Calculated properties

At the EAM (force field) level, Ni2Cu4Al9 (P-3m1) (at 10 GPa) shows a cell volume per atom of 14.4 Å^3/atom.
According to HSE06 hybrid DFT, TlMnF3 (thallium manganese fluoride) (Pm-3m) (ε_[001] = -1%, uniaxial) has a maximum site-projected spin moment of 4.618 μ_B. As measured, unstrained TlMnF3 (cubic perovskite, Pm-3m) has an ordered moment of 4.9 μB (for Mn, 4.2 K, neutron diffraction).
At the DFT (PBEsol) level, PdCo4Ni2 (R3m) (remark: doubtful: the average over energy may be far from the value at the Fermi level itself, and can even change the other way) shows a D(E) averaged from about 0.2 eV below to about 0.2 eV above EF of 1.177 states/eV per atom.
At the SevenNet-0 (machine-learned potential) level, LaCsGe2O6 (P4/mmm) (remark: without LO-TO splitting) shows an ω_max(Γ) of 537 cm⁻¹.
According to r2SCAN meta-GGA, SmRbO2 (R-3m) (ε_[0001] = -0.75%, uniaxial) has a D(E) averaged from about 0.2 eV below to about 0.2 eV above EF of 1.321 states/eV per atom, a Fermi velocity averaged over the Fermi surface of 0.246 10⁵ m/s, a spin polarization P close to the Fermi level of 100 % and a maximum site-projected spin moment of 4.882 μ_B.
At the TM level, ScMnPt2 (P4/mmm) (-1.2% biaxial strain in the (001) plane) shows a net magnetization of 0.97 μB per atom.
According to HSE06+D3(BJ), C22H4F8O2 (P-1) has a cell volume per atom of 11.0 Å^3/atom. Experimentally, it has a volume of 11.08 Å³/atom (296 K, diffraction).
At the MACE-MPA-0 (machine-learned potential) level, Co4FePtNi12 (P-1) (-1% uniaxial strain along [100]) shows a strain energy of 0.972 meV per atom and a uniaxial stress (tension positive) of -2.757 GPa.
At the r2SCAN meta-GGA level, Mg6O5Se (C2/m) shows an electron effective mass m* of 0.31 mₑ.
According to HSE06 hybrid DFT, AlInCaSe4 (I-4) (under biaxial strain of -2% in the (100) plane) has a calculated electronic band gap of 3.27 eV.
According to DFT (PBEsol), ZnLiTlS2 (I-4m2) has a cell volume per atom of 19.8 Å^3/atom.
At the MN15-L level, GaAl6ScN8 (P3m1) shows a median energy of optical transitions of 8.878 eV.
At the PET-OMat-S (machine-learned potential) level, ScCuSeTe (R3m) shows a second-order elastic constant C44 of 3.91 GPa, a ν (Hill average) of 0.419, an isotropic aggregate VP of 3.575 km/s, a speed of sound (shear waves, polycrystal) of 1.333 km/s and a Debye temperature from elastic wave velocities of 149.3 K.
According to MACE-MPA-0 (machine-learned potential), RbGeO (I4/mmm) (remark: doubtful: it relaxed to a cell whose proportions differ from the given one's by over 8%) has a cell volume per atom of 29.7 Å^3/atom.
According to rVV10, C38H22 (P21/c) (at 0.5 GPa) (remark: doubtful: two programs disagree under rVV10) has an electron effective mass m* of 2.88 mₑ.
According to MACE-MPA-0 (machine-learned potential), AgInTeSe (Pc) (P1 order with 50% unlike pairs) has a cell volume per atom of 32.1 Å^3/atom.